Task: estimate the r²SCAN's bands fitted to HSE06's (with spin-orbit coupling) result for orthorhombic ZnInON [Pca2₁].
Answer: bandgap of the input band structure (HSE06 with SOC) 1.34 eV

Task: estimate the r²SCAN+rVV10 result for cubic NbRhGe [F4̄3m].
Answer: magnetization M 0.00 μ_B/atom

Task: estimate the a learned potential, harmonic, on a structure that the potential relaxed and DFT didn't result for tetragonal Co₅Ge₂B [I4/mcm].
Answer: lowest zone-center optical phonon frequency (MLIP, imaginary shown as negative) 74 cm-1, MLIP highest zone-center phonon frequency without the non-analytical correction 487 cm-1, minimum phonon frequency over cell-doubling q-points with a machine-learned interatomic potential (negative values denote imaginary frequencies) 21 cm-1, imaginary soft-mode frequency from an ML potential (most negative value, 0 if none) 0 cm-1, MLIP maximum phonon frequency 487 cm-1 and MLIP-predicted mean phonon wavenumber 225 cm-1

Q: What does r2SCAN meta-GGA give for monoclinic BaS₇ [C2]?
A: The magnetization M is 0.00 μ_B/atom.

Task: estimate the r²SCAN+rVV10 result for Ba8Pb3Bi4PtO24 [R-3] (wavelength: 555, thickness: 200).
Answer: lowest plasma energy ħω_p over all polarisations 1.52 eV, ωp,mid/ωp,max (principal values) 0.94, reflectivity R(λ = 555 nm) 27 %, negative of the ratio of the real to the imaginary part of the permittivity at 555 nm 0.00, lightness L* 58 and CIELAB red–green component -6

Task: estimate the r²SCAN+U result for monoclinic Mo₂O₅ [C2/c].
Answer: formation energy -1.92 eV/atom

Task: estimate the r2SCAN meta-GGA result for monoclinic Y₆Zr₃W₃N₁₆ [Pm].
Answer: V/N 15.1 Å³/atom

Q: What does r²SCAN+rVV10 give for the (210) surface of PbTe3 [P4/mmm]?
A: The surface energy per unit area is 0.39 J m⁻².

Q: What does Boltzmann equation in PET-MAD, on a structure that the potential relaxed and DFT didn't give for orthorhombic Cu₂PdO₃ [Cccm] (temperature: 300)?
A: The average phonon thermal conductivity at 300 K from Boltzmann transport with an ML potential is 28.20 W/(m·K), the highest principal lattice thermal conductivity at 300 K from the Peierls–Boltzmann equation with a machine-learned force field is 32.43 W/(m·K), the lowest directional lattice thermal conductivity at 300 K from the Boltzmann transport equation with a machine-learning interatomic potential is 23.19 W/(m·K), the κL,max/κL,min at 300 K (MLIP, BTE) is 1.40, the orientation-averaged phonon thermal conductivity at 300 K excluding phonon-isotope scattering (BTE with MLIP force constants) is 29.07 W/(m·K) and the average phonon linewidth-to-frequency ratio at 300 K from the Boltzmann transport equation with a machine-learned interatomic potential is 1.01 %.

Task: estimate the r2SCAN meta-GGA result for trigonal Sc₇Ge₂N₁₀ [P3̄m1].
Answer: bulk elastic modulus 141 GPa

Q: What does HSE06 hybrid DFT give for monoclinic RbGaSi₇P₂ [P2₁/m]?
A: The V/N is 21.6 Å³/atom.

Task: estimate the r2SCAN meta-GGA result for tetragonal Cu₂ZnGeSe₄ [I4̄].
Answer: V/N 21.8 Å³/atom
In experiments on Cu2ZnGeSe4 (I-42m), the volume is 21.73 Å³/atom (diffraction).